First-principles data

| Crystal | Space group | Case | measured | Functional | Remark | Result |
|---|---|---|---|---|---|---|
| Sc$_2$Pt$_8$P | P4/mmm, No. 123 | under 3 GPa pressure | - | r2SCAN meta-GGA | - | (V − V$_0$)/V$_0$ -1.296 % |
| Ba$_2$PdO$_3$ | Immm, No. 71 | - | - | LAK | - | calculated electronic band gap 0.56 eV |
| C$_{16}$H$_4$Cl$_4$N$_4$ | P$\bar{1}$, No. 2 | +1% (010) biaxial strain | - | rVV10 | doubtful | electron effective mass m* 5.24 m₀ |
| Mg5Hg2Se3Te4 | R3m | - | - | PET-OMat-S+D3(BJ) (machine-learned potential) | - | elastic stiffness constant C$_{44}$ 11.05 GPa; isotropic Poisson ratio (VRH) 0.359; longitudinal wave velocity of the polycrystalline aggregate 3.445 km/s; shear sound speed (polycrystalline) 1.615 km/s; Θ$_D$ (elastic) 173.3 K |
| Ti$_2$RuNi$_2$Ag$_5$ | P4/mmm, No. 123 | - | - | PET-OMat-S (machine-learned potential) | - | elastic stiffness constant C$_{44}$ 69.70 GPa; isotropic Poisson ratio (VRH) 0.356; longitudinal wave velocity of the polycrystalline aggregate 4.310 km/s; shear sound speed (polycrystalline) 2.036 km/s; Θ$_D$ (elastic) 272.7 K |
| chalcopyrite AgAlSe$_2$ | - | - | volume = 23.83 Å³/atom (diffraction) | r2SCAN meta-GGA | - | cell volume per atom 24.6 Å³/atom |
| InAl$_7$As$_7$P | Cm, No. 8 | - | - | GFN1-xTB (tight binding) | - | cell volume per atom 22.1 Å³/atom |
| BiAsSe$_2$Te | R$\bar{3}$m, No. 166 | - | - | PET-OMat-S+D3(BJ) (machine-learned potential) | - | lowest Γ-point phonon frequency excluding acoustic modes (imaginary reported as negative) 16.34 cm^-1 |